First-principles data

Within PBEsol, the (010) surface of InGaN2 (Pmc21) (11.7 Å film) is found to have an ionization energy of 5.15 eV.

Zr4CaBa3O12 (No. 111) was studied in r2SCAN (remark: doubtful: the cell and its end members may not have kept one structure), where its energy relative to the composition-weighted average of BaZrO3 and CaZrO3 in their I4/mcm forms equals 20.61 meV atom⁻¹.

Within PBEsol, a neutral missing Y atom (v_{Y}) in Al2GaYN4 (No. 111) (cell size N_atoms = 32) is found to have a total spin magnetic moment of the cell of 3 μB and a maximum atom-resolved spin moment of 0.318 μB.

A (001) film of TiCu (about 12 Å thick, with Ni for the outermost Ti) was studied in r2SCAN (remark: doubtful), where its DOS near E_F (about ±0.2 eV) equals 0.621 states/eV per atom.

An As atom occupying a S lattice site (As_{S}) in Cd2SSe (No. 160) (+0.5% biaxial strain in the (0001) plane (cubic {111}), 1 in 7 substituted) was studied in MACE-MPA-0 (machine-learned potential), where its ΔE_sub equals 1.33 eV.

Within r2SCAN, a (11-20)-oriented ferroelectric TaLiO3 surface (No. 161) (10.3 Å thick film) is found to have a calculated band gap of 4.02 eV. Experimentally, bulk TaLiO3 (R3c) has a band gap of 4.71 eV (UV absorption edge).

Within SevenNet-0 (machine-learned potential), Si substituting for N (site 2 of 7) in In5GaAlN7 (Cm) (1 in 21) is found to have a ΔE_sub of 2.69 eV.

Within HSE06@PBE, a neutral Te-on-S antisite (Te_{S}) in Pb3SnSSe2Te (No. 47) (cell size N_atoms = 32) (remark: doubtful: the k-points may have missed a band edge, or a crossing of bands) is found to have a calculated energy gap between occupied and unoccupied states of 0.137 eV.

Within LDA, rhombohedral BN is found to have a mean atomic volume of 8.6 A^3/atom. In the lab, BN (F-43m) shows a volume of 5.91 Å³/atom (diffraction).

a (110)-oriented CuBS2 surface (No. 122) (5.3 Å thick film) was studied in revTPSS (remark: doubtful: it includes the strain energy of another functional's geometry), where its γ_surf equals 0.23 J/m2.

Within PET-OMAD-S (machine-learned potential), GeSb2Te4 (No. 166) is found to have a mean atomic volume of 28.8 A^3/atom.

SnSi3 (No. 11) was studied in AM05, where its DOS near E_F (about ±0.4 eV) equals 0.174 states/eV per atom.

Within PBE, the (001) surface of CoPtNi (P2/m) (6.4 Å film) is found to have an electron work function of 4.99 eV.

Within PBE+D3, a (111)-oriented antifluorite Na2S surface (15.1 Å thick film) (remark: doubtful: it includes the strain energy of another functional's geometry) is found to have a γ_surf of 0.45 J/m2.

Within rev-vdW-DF2, a (010)-oriented Ti3CN2 surface (No. 65) (6.4 Å thick film) is found to have a DOS near E_F (about ±0.2 eV) of 0.280 states/eV per atom.

Within LDA, alpha-MgCl2 (No. 166) (remark: doubtful: it includes the strain energy of another functional's geometry) is found to have an E_f of -2.09 eV atom⁻¹. Experimentally, it has a formation enthalpy of -641.83 kJ/mol, or -2.2174 eV/atom (298 K).

Within r2SCAN, a neutral missing In atom (v_{In}) (site 2 of 2) in GaIn2Sb3 (No. 156) (cell size N_atoms = 24) is found to have a DOS near E_F (about ±0.4 eV) of 0.332 states/eV per atom.

A (110) film of CeS (about 10 Å thick) was studied in PBE (remark: doubtful), where its DOS near E_F (about ±0.2 eV) equals 3.510 states/eV per atom.

Sn5S4Se6 (P-3m1) was studied in PBE+D3(BJ), where its unit-cell edge length a equals 3.772 Å and its c-axis lattice parameter equals 29.64 Å.

Within LDA, a 2D sheet of 1T-CrTe2 (No. 164) (1-layer) is found to have a DOS near E_F (about ±0.2 eV) of 0.727 states/eV per atom, a spin polarisation near the Fermi level of 73.98 % and a maximum atom-resolved spin moment of 2.553 μB.

An As atom occupying a S lattice site (As_{S}) in MoTaS2Te2 (No. 187) (1/8 substitution) was studied in LDA, where its DOS near E_F (about ±0.4 eV) equals 0.506 states/eV per atom.

A neutral missing Sb atom (v_{Sb}) (site 3 of 4) in CaBaSb4 (No. 6) (cell size N_atoms = 24) was studied in revPBE+D3(BJ), where its DOS near E_F (about ±0.4 eV) equals 0.298 states/eV per atom.

Sc2Ge2S5 (No. 164) was studied in LDA, where its mean atomic volume equals 19.4 A^3/atom.

a (11-20)-oriented ScLiS2 surface (No. 166) (5.5 Å thick film) was studied in PBE, where its ionization energy equals 4.89 eV.